ZrV2O4 [#74]; r2SCAN meta-GGA; mean electron mass: 1.09 electron masses
Ca6Si2SO [C2/m]; MACE-MPA-0 (machine-learned potential); volume: 24 Å³ per atom
Zr2Pt3Al [#166]; AM05; volume: 17 Å³ per atom
Mg2NiAu [#225]; HSE06 hybrid DFT (remark: without LO-TO splitting); top optical phonon: 289 cm⁻¹
ilmenite magnesium titanate, (11-20)-plane biaxial strain: +3%, cell clamped out of plane; HSE06 hybrid DFT; calculated band gap: 5.1 eV [experimental value: unstrained MgTiO3 (R-3): band gap = 3.7 eV (298 K)]
LiYPdSn [#216]; DFT-LDA; energy of formation: -0.9 eV per atom
wurtzite indium nitride [#186], (10-10) in-plane biaxial strain of -4.5%; PET-OMAD-S (machine-learned potential); volume: 15 Å³ per atom [experimental value: unstrained InN (P63mc): volume = 15.39 Å³/atom (diffraction)]
hexagonal diamond silicon [#194], (0001) in-plane biaxial strain of +1.5%; EDIP (force field) (remark: without LO-TO splitting); top optical phonon: 625 cm⁻¹ [experimental value: unstrained Si (4-layer polytype, P63/mmc): highest zone-centre phonon = 516 cm⁻¹ (powder, Raman at room temperature)]
RbKAuAs [P21/m]; r²SCAN+D3(BJ)-ATM (remark: without LO-TO splitting); top optical phonon: 211 cm⁻¹
O3-lithium cobalt oxide, under uniaxial strain of +3.6% in the [1-100] direction; PET-MAD-S 1.6+D3(BJ) (machine-learned potential); volume: 8 Å³ per atom [experimental value: unstrained LiCoO2 (R-3m): volume = 8.06 Å³/atom (diffraction)]
In3Al2P3As2 [#160]; DFT (PBEsol); elastic constant C13: 38.47 GPa; elastic constant C33: 131.9 GPa; elastic constant C44: 29.66 GPa; Poisson's ratio (Hill average): 0.287; Vickers hardness (empirical estimate): 5.159 GPa; longitudinal speed of sound in a polycrystal: 5.111 km/s
ZrW2S5Se [#8]; rVV10; volume: 21 Å³ per atom
AuInTe4 [C2/m], -1.5% biaxial strain in the (001) plane; HSE06 hybrid DFT; lowest optical phonon at the zone centre (negative if imaginary): 38.27 cm⁻¹
YTiSb [#129]; r2SCAN meta-GGA; energy of formation: -0.9 eV per atom
CsAgPbF6 [#149]; DFT (PBEsol); bulk modulus: 20 GPa
AgCuGa2SeSTe2 [#1]; MS2 (remark: doubtful: it includes the strain energy of another functional's geometry); energy of mixing from AgCuGa2Se2Te2 and AgCuGa2S2Te2 in the C2 structure: -0.509 meV/atom
Ca3Zn2P4 [#12]; PBEsol+D3(BJ) (remark: doubtful: it includes the strain energy of another functional's geometry); energy of formation: -0.9 eV per atom
Ca2BrCl7 [P1]; PET-MAD-S 1.6 (machine-learned potential); volume: 27 Å³ per atom
Cs4Si2AsP3 [#8]; r2SCAN meta-GGA; density: 3.679 g/cm³; mean distance to the nearest neighbour: 2.791 Å; lattice constant a: 16.07 Å; lattice constant b: 6.256 Å; lattice constant c: 7.586 Å; β of the conventional cell: 116.6 °
B5N3P2 [#44]; DFT-LDA; volume: 8 Å³ per atom
CdBeSSe [Pmn21], +2.4% biaxial strain in the (001) plane, other dimensions held; DFT (PBEsol); lowest optical phonon at the zone centre (negative if imaginary): 49.10 cm⁻¹; mean electronic relative permittivity: 6.313; long-wavelength refractive index (mean over directions): 2.513
ordered Cd0.8Hg0.2S [#119]; Stillinger-Weber (force field) (remark: without LO-TO splitting); top optical phonon: 381 cm⁻¹
Mg2Au4Se5S3 [#1]; PBEsol0; volume: 20 Å³ per atom
Mg2MnHgTe4 [P3m1]; r2SCAN meta-GGA (remark: not the ground state); net moment: 0.6 μB per atom
PdIn2 [#140]; SevenNet-0 (machine-learned potential); lowest optical phonon at the zone centre (negative if imaginary): 51.10 cm⁻¹
GeBi2Se4 [#166], at 1 gigapascals; HSE06 hybrid DFT; calculated smallest direct gap: 0.756 eV
MnVCo6Si4 [#12]; SevenNet-0 (machine-learned potential) (remark: doubtful: it relaxed to a cell whose proportions differ from the given one's by over 8%; without LO-TO splitting); top optical phonon: 362 cm⁻¹
Sr3Se2Te [#164]; DFT (PBEsol); lowest optical phonon at the zone centre (negative if imaginary): 71.43 cm⁻¹; mean electronic relative permittivity: 5.758; mean lattice thermal conductivity at 300 K: 6.795 W/(m K); lattice thermal conductivity across the c axis at 300 K: 6.631 W/(m K); lattice thermal conductivity along the c axis at 300 K: 7.120 W/(m K); mean lattice thermal conductivity at 300 K with a single isotope of each element: 7.029 W/(m K)
3R-niobium diselenide, under uniaxial strain of -1.5% in the [11-20] direction; rVV10 (remark: without LO-TO splitting); top optical phonon: 268 cm⁻¹
Cd3ZnS2Te2 [#160]; HSE06 hybrid DFT; volume: 29 Å³ per atom
Li3TaSe4 [#215]; DFT (PBEsol); calculated band gap: 2.6 eV
A15 Zr3Au; HSE06 hybrid DFT; density of states within about 0.2 eV of the Fermi level: 0.734 states/eV per atom